Simulation summary

At the PBEsol+DMFT level, tetragonal FeO2 (iron dioxide) (P4_2nm) shows a calculated VBM–CBM gap of 0.00 eV.
At the HSE06 hybrid DFT level, rhombohedral InAl4SbAs4 (R3m) ((11-20) in-plane biaxial strain of +1%) shows a calculated minimum vertical band gap of 1.170 eV, a strain energy Es of 2.197 meV/atom and a mean in-plane normal stress in the tension-positive convention of 1.382 GPa.
At the SOGGA level, thortveitite-type indium disilicate shows a frequency of the lowest Γ-point optical mode (negative values denote imaginary frequencies) of 106.9 cm^-1.
According to r2SCAN meta-GGA, rhombohedral MgLa2HfO6 (R-3) (remark: doubtful: two programs disagree under PBEsol) has an effective mass of electrons of 2.56 m₀.
According to DFT-LDA, monoclinic Pb2ZnO2I2 (C2/m) has a calculated minimum vertical band gap of 2.276 eV.
At the HSE06 hybrid DFT level, orthorhombic Zn3Ta2O8 (Cmce) shows an ω_max(Γ) of the simulation cell of 889.0 cm^-1.
At the MS-B86bl level, L12 TiCo3 (Pm-3m) ((110) in-plane biaxial strain of +2.4%) (remark: doubtful) shows a volume of 11.9 Å³ per atom. Experiment gives unstrained TiCo3 (Pm-3m) a volume of 11.80 Å³/atom (diffraction).
According to vdW-DF3-opt1, cubic CaF2 (calcium fluoride) (Fm-3m) (under +2.25% shear between [110] and [001]) (remark: without LO-TO splitting) has a highest phonon wavenumber at q = 0 (without LO–TO splitting) of 330 cm^-1. Experiment gives unstrained CaF2 (fluorite, Fm-3m) a highest zone-centre phonon of 323 cm⁻¹ (single crystal, 300 K, Raman spectroscopy).
According to rev-vdW-DF2, hexagonal Hf4GeC2S (P-6m2) has a D(E) averaged from about 0.2 eV below to about 0.2 eV above EF of 0.323 states/eV per atom.
According to PET-OMAD-S (machine-learned potential), hexagonal WTiGe2 (P-6m2) has a c44 of 156.8 GPa, a Poisson's ratio (Voigt–Reuss–Hill average) of 0.323, a polycrystalline longitudinal sound velocity of 4.961 km/s, an isotropic aggregate VS of 2.536 km/s and a Debye temperature from elastic constants of 338.1 K.
According to DFT (PBEsol), Hf3CN2 (P-3m1) (remark: doubtful: two programs disagree under PBEsol) has a polycrystalline shear modulus in the Voigt-Reuss-Hill approximation of 184.5 GPa, a polycrystalline Young's modulus (Hill) of 450.7 GPa, a c11 of 508.6 GPa and a c33 of 476.8 GPa.
At the MACE-MPA-0 (machine-learned potential) level, tetragonal YPdZnSi2 (I-4m2) shows a frequency of the lowest Γ-point optical mode (negative values denote imaginary frequencies) of 85.74 cm^-1.
According to HSE06 hybrid DFT, CdIn4P4Se (R3m) (+1.2% shear strain between [1-100] and [11-20]) has a calculated minimum vertical band gap of 1.184 eV, a strain energy Es of 0.415 meV/atom and a stress in shear of 0.419 GPa.
At the mTASK level, tetragonal NaAlTe2 (P-4m2) (remark: doubtful) shows a hole effective mass (harmonic mean over directions) of 1.038 m₀.
At the MACE-MPA-0 (machine-learned potential) level, rhombohedral RbKNb2O6 (R3m) shows a formation enthalpy of -2.56 eV per atom.
At the HSE06+D3 level, monoclinic LiH3S2 (C2/m) shows a ρ_calc of 1.248 g/cc, an average nearest-neighbor distance of 1.533 Å, a unit-cell edge length a of 9.536 Å, a b lattice parameter of 10.37 Å, a c lattice constant of 4.211 Å and a conventional-cell β of 108.6 °.
According to BEEF-vdW, ZnTe (P6422) (-2.4% biaxial strain in the (11-20) plane) has a strain energy Es of 9.144 meV/atom and a mean in-plane normal stress in the tension-positive convention of -2.207 GPa.
At the MACE-MPA-0 (machine-learned potential) level, Zn3Sn3Sb4P2 (Cm) shows an isotropic aggregate VS of 1.714 km/s and a Debye temperature from elastic constants of 187.2 K.
According to r2SCAN meta-GGA, InB4NP4 (R3m) (remark: without LO-TO splitting) has a highest phonon wavenumber at q = 0 (without LO–TO splitting) of 962 cm^-1.
At the DFT (PBEsol) level, orthorhombic Ti2ZrMoC4 (Pmmm) shows a bulk modulus B0 of 281 GPa.
At the SCAN level, tetragonal VGeSb (I4mm) shows a volume of 16.8 Å³ per atom.
At the AM05 level, tetragonal CsAgSi2 (P4_2/mmc) (remark: doubtful: it relaxed to a cell whose proportions differ from the given one's by over 8%) shows a volume of 53.0 Å³ per atom.
According to MS0, hexagonal Mo6As5P (P-62m) has a formation enthalpy of -0.29 eV per atom.
According to DFT (PBEsol), orthorhombic VAg3Au (Cmcm) (remark: not the ground state; doubtful) has a formation enthalpy of 0.16 eV per atom.
According to v2-sregTM, hexagonal AlGa (P-6m2) (remark: doubtful) has an average Fermi velocity of 15.07 10⁵ m/s.
At the HISS level, TaZnGaMg (I-4m2) shows a D(E) averaged from about 0.2 eV below to about 0.2 eV above EF of 0.696 states/eV per atom, an average Fermi velocity of 3.964 10⁵ m/s, a polycrystalline shear modulus in the Voigt-Reuss-Hill approximation of 59.33 GPa, a polycrystalline Young's modulus (Hill) of 151.6 GPa, a c11 of 166.9 GPa and a c12 of 76.05 GPa.
At the DD-RSH-CAM level, rhombohedral BiAlF6 (R-3) shows a calculated minimum vertical band gap of 10.03 eV.
According to PET-OMAD-S (machine-learned potential), monoclinic In3GaAsPSb2 (Cm) ((001) in-plane biaxial strain of -1.5%) (remark: without LO-TO splitting) has a highest phonon wavenumber at q = 0 (without LO–TO splitting) of 336 cm^-1.
At the SevenNet-0 (machine-learned potential) level, LiNi2IO6 (R3) shows a polycrystalline shear modulus in the Voigt-Reuss-Hill approximation of 40.24 GPa, a polycrystalline Young's modulus (Hill) of 102.4 GPa, a c11 of 157.8 GPa, a c12 of 59.71 GPa, a c13 of 27.91 GPa and a c33 of 136.2 GPa.
At the HSE06 hybrid DFT level, tetragonal La2Zr2O5Te2 (I4/mmm) (at 3 GPa) shows a ΔV/V0 of -6.452 %.
At the RPA@r2SCAN level, rhombohedral CdCN2 (cadmium cyanamide) (R-3m) shows a formation enthalpy of 0.11 eV per atom.
According to HSE06 hybrid DFT, tetragonal LaPtGe2As (I4mm) has a D(E) averaged from about 0.2 eV below to about 0.2 eV above EF of 0.287 states/eV per atom.